VGa2O4 (Imma) / PBEsol / volume 10.6 Å³ per atom
Pt7Sb (Fm-3m) / GFN1-xTB (tight binding) / volume 15.8 Å³ per atom
gamma-Si3N4 (Fd-3m, no. 227), ε_[110] = -1.6%, uniaxial / GFN1-xTB (tight binding) / volume 8.9 Å³ per atom; vs measured: unstrained Si3N4 (P63/m): volume 10.39 Å³/atom (150 K, diffraction)
BAl3P3As (P3m1) / PBEsol / volume 18.8 Å³ per atom
Hf3FeIr2 (P4/mmm, no. 123), (001) in-plane biaxial strain of -1.2% / SOGGA / volume 16.2 Å³ per atom
ZrCrSb (Pnma, no. 62), ε_[010] = +1.6%, uniaxial / r²SCAN+rVV10 / volume 19.8 Å³ per atom
Fe6CN2 (P-31m, no. 162), at 10 GPa / SevenNet-0 (machine-learned potential) / volume 9.0 Å³ per atom
rock salt YSe (Fm-3m, no. 225), ε_[001] = +1.6%, uniaxial / M06-SX / volume 24.1 Å³ per atom; vs measured: unstrained YSe (Fm-3m): volume 23.19 Å³/atom (diffraction)
CuInSn2O6 (R3), -2% uniaxial strain along [11-20] / PBEsol / volume 12.4 Å³ per atom
Ta9Cu (Cmmm, no. 65) / PET-OMat-S (machine-learned potential) / volume 17.7 Å³ per atom
KNaTlPO4 (I-4) / MACE-MPA-0 (machine-learned potential) / volume 16.7 Å³ per atom
WS2 (P-6m2, no. 187) / r²SCAN+D3(BJ) / volume 19.6 Å³ per atom; vs measured: WS2 (R3m): volume 17.74 Å³/atom (diffraction)